Al4InP2Sb3 [Imm2] / DFT-PBEsol / volume: 26 A^3/atom
Nb6C5As [P-31m] / DFT (LDA) / electronic DOS in a window of about ±0.4 eV centered on the Fermi energy: 0.494 states/eV per atom
C13H10N4O5 [C2] / HSE06+D3(BJ) / calculated band gap: 2.9 eV
IrPt2AgAl4 [Pmmm] / MACE-MPA-0 (machine-learned potential) / G_Hill: 52.91 GPa / aggregate Young's modulus Y (VRH): 145.0 GPa / ν_VRH: 0.370 / polycrystalline longitudinal elastic wave velocity v_l: 4.765 km/s / polycrystalline shear wave velocity: 2.165 km/s / Debye temperature derived from elastic moduli: 296.8 K
TiTaSTe3 [P3m1] / RPA@r2SCAN / E_f: -0.8 eV per atom
BaAl2ZrO6 [P21/c] / MACE-MPA-0 (machine-learned potential) / B_0: 114 GPa
Ge3Sc2Se2Te4 [R3m] / r2SCAN+rVV10 / crystal density: 5.487 g/cm^3 / average nearest-neighbor distance ⟨d_NN⟩: 2.758 Å / lattice parameter along the a axis: 3.990 Å / unit-cell parameter c: 64.28 Å / avg. NN distance at the Sc site (6 neighbors): 2.909 Å
WNbV2C3 [R3m] / DFT-PBEsol / E_f: -0.4 eV per atom
Nb3AlN [Cmcm] / PET-MAD-S 1.6 (machine-learned potential) / E_f: -0.8 eV per atom
Pt2Al [Pnma], +1.5% biaxial strain in the (100) plane / DFT-PBEsol / electronic DOS in a window of about ±0.4 eV centered on the Fermi energy: 0.378 states/eV per atom / elastic strain energy: 7.076 meV per atom / average of the two in-plane principal stresses (tension taken as positive): 5.205 GPa
MnNi5Cu6 [Immm], at 6 GPa / DFT-PBEsol / volume: 11 A^3/atom
GaAl4N5 [I4/m], -1.5% uniaxial strain along [100] / DFT-r2SCAN / calculated band gap: 4.1 eV
Sn3PtS8 [P-3m1] / PET-MAD-S 1.6+D3(BJ) (machine-learned potential) / E_f: -0.6 eV per atom
hcp ruthenium metal / BEEF-vdW / electronic DOS in a window of about ±0.2 eV centered on the Fermi energy: 0.880 states/eV per atom / average v_F: 6.080 10⁵ m/s
Sc3NiZn2 [P4/mmm] / DFT-r2SCAN / E_f: -0.4 eV per atom
Sn2GeTeSe3 [P1], P1 order with 42% unlike pairs / DFT-PBEsol / volume: 27 A^3/atom
FePt3 [I4/mmm] / PET-OMat-S (machine-learned potential) / volume: 15 A^3/atom; vs observed: FePt3 (Pm-3m): volume = 14.42 Å³/atom (diffraction)
potassium oxopentachloromolybdate(V) [I4mm], -3% uniaxial strain along [100] / DFT-PBEsol / orientationally averaged effective hole mass (harmonic average): 1.861 m_0 / maximum local spin moment: 0.805 μB / elastic strain energy: 1.705 meV per atom / uniaxial normal stress (compression negative): -0.714 GPa
Ti3B2O [C2/m] / DFT-PBEsol / volume: 11 A^3/atom
Au3InBi [P3m1], +3% biaxial strain in the (0001) plane / DFT-HSE06 / electronic DOS in a window of about ±0.2 eV centered on the Fermi energy: 0.262 states/eV per atom
Cs2SnCl4I2 [I4/mmm] / BEEF-vdW / volume: 40 A^3/atom
MgGe2O5 [P-1] / DFT-r2SCAN / CBM effective mass: 0.33 m_0
WCrO6 [P4/nmm] / vdW-DF-C09 (remark: doubtful: it includes the strain energy of another functional's geometry) / E_f: -2.0 eV per atom
Na2HgSiSSe3 [Cm] / DFT-PBEsol (remark: doubtful) / orientationally averaged effective hole mass (harmonic average): 0.883 m_0
YCoMn [Pmma] / DFT-r2SCAN / Debye temperature derived from elastic moduli: 346.3 K
CsRbCu2F6 [I422], at 6 GPa / DFT-PBEsol / calculated band gap: 0.0 eV
SrMgO4 [C2], +1.5% biaxial strain in the (100) plane / DFT-PBEsol / calculated band gap: 2.6 eV
Pd4Ni4Si3Ge [I4mm] / PET-OMat-S (machine-learned potential) / B_0: 176 GPa
Y2Ga4AlBN8 [Amm2] / r2SCAN50 / calculated band gap: 5.2 eV
YPd6Sb [P4/mmm], -1.2% uniaxial strain along [001] / DFT-r2SCAN / electronic DOS in a window of about ±0.2 eV centered on the Fermi energy: 0.424 states/eV per atom / elastic strain energy: 0.848 meV per atom / uniaxial normal stress (compression negative): -1.349 GPa
YCuS2 [C2/m], on the lattice of YCuSe2 / PET-OMAD-S (machine-learned potential) / G_Hill: 30.30 GPa / aggregate Young's modulus Y (VRH): 71.06 GPa / ν_VRH: 0.172 / polycrystalline longitudinal elastic wave velocity v_l: 4.353 km/s / polycrystalline shear wave velocity: 2.738 km/s / Debye temperature derived from elastic moduli: 319.1 K
PuOs2Ge2 [I4/mmm] / optB86b-vdW (remark: doubtful: it includes the strain energy of another functional's geometry) / E_f: -0.2 eV per atom